Calculated properties

[r²SCAN] cubic antiperovskite Na3OCl: optical dielectric constant = 2.65, ionic permittivity = 11.9, index of refraction = 1.63, n_max − n_min = 0.000, R (below Eg) = 0.057, optical polarizability = 7.56 Å³ per formula unit
[HSE06] Ca11Mn2N10 [Cm]: optical dielectric constant = 5.08, index of refraction = 2.25, n_max − n_min = 0.232, R (below Eg) = 0.149, optical polarizability = 55.6 Å³ per formula unit
[HSE06] RuCoLa2O6 [P21/c]: optical dielectric constant = 5.46, index of refraction = 2.34, n_max − n_min = 0.046, R (below Eg) = 0.161, optical polarizability = 17.9 Å³ per formula unit
[HSE06] CrSiF6 [P-1]: optical dielectric constant = 2.06, index of refraction = 1.43, n_max − n_min = 0.017, R (below Eg) = 0.032, optical polarizability = 5.84 Å³ per formula unit
[HSE06] Y3Si3O10F [P21/c]: optical dielectric constant = 2.97, index of refraction = 1.72, n_max − n_min = 0.032, R (below Eg) = 0.071, optical polarizability = 19.9 Å³ per formula unit
[r²SCAN+U and HSE06] Mn2CoSiO4 [Cm]: optical dielectric constant = 5.01, ionic permittivity = 6.04, index of refraction = 2.24, n_max − n_min = 0.170, R (below Eg) = 0.146, optical polarizability = 13.3 Å³ per formula unit
[r²SCAN] chalcopyrite AlGaN2: optical dielectric constant = 4.80, ionic permittivity = 4.07, index of refraction = 2.19, n_max − n_min = 0.002, R (below Eg) = 0.139, optical polarizability = 5.81 Å³ per formula unit [lab value: Al0.5Ga0.5N (alloy, P63mc): electronic permittivity = 4.4 (film, in the basal plane, infrared ellipsometry)]
[HSE06] SrTiO3 [P4mm]: optical dielectric constant = 5.00, index of refraction = 2.24, n_max − n_min = 0.024, R (below Eg) = 0.146, optical polarizability = 8.15 Å³ per formula unit [lab value: SrTiO3 (cubic perovskite, Pm-3m): electronic permittivity = 5.1 (single crystal, ellipsometry), refractive index = 2.38 (at 633 nm, 298 K); SrTiO3 (phase not stated): size of the birefringence = 0.0024 (single crystal, fully 18O-substituted, approximate low-temperature maximum, under 1.40 kV/cm along [110], rotating analyzer)]
[r²SCAN and HSE06] MgCuSrF6 [P-31c]: optical dielectric constant = 2.05, ionic permittivity = 4.22, index of refraction = 1.43, n_max − n_min = 0.013, R (below Eg) = 0.032, optical polarizability = 7.72 Å³ per formula unit
[r²SCAN+U and HSE06] CrZnMg14O16 [Pmmm]: optical dielectric constant = 3.20, ionic permittivity = 7.50, index of refraction = 1.79, n_max − n_min = 0.026, R (below Eg) = 0.080, optical polarizability = 30.5 Å³ per formula unit
[r²SCAN] VMg2N3 [C2/c] (remark: has imaginary modes): optical dielectric constant = 7.78, index of refraction = 2.79, n_max − n_min = 0.749, R (below Eg) = 0.223, optical polarizability = 11.1 Å³ per formula unit, max. polar LO freq. = 873 1/cm
[r²SCAN] Ruddlesden–Popper Ta2SrLi2O7 [Cmcm]: optical dielectric constant = 4.23, ionic permittivity = 44.1, index of refraction = 2.06, n_max − n_min = 0.079, R (below Eg) = 0.120, optical polarizability = 17.5 Å³ per formula unit
[r²SCAN] RhTiAs [F-43m]: optical dielectric constant = 17.0, ionic permittivity = 7.73, index of refraction = 4.12, n_max − n_min = 0.000, R (below Eg) = 0.371, optical polarizability = 10.1 Å³ per formula unit
[HSE06] AlCuGeS4 [I-4]: optical dielectric constant = 5.57, index of refraction = 2.36, n_max − n_min = 0.064, R (below Eg) = 0.164, optical polarizability = 20.6 Å³ per formula unit
[r²SCAN and HSE06] Lu2FeS4 [Fd-3m]: optical dielectric constant = 5.79, index of refraction = 2.41, n_max − n_min = 0.000, R (below Eg) = 0.170, optical polarizability = 23.1 Å³ per formula unit
[HSE06] Ti2Al2BaO8 [P-3]: optical dielectric constant = 2.80, index of refraction = 1.67, n_max − n_min = 0.007, R (below Eg) = 0.063, optical polarizability = 19.0 Å³ per formula unit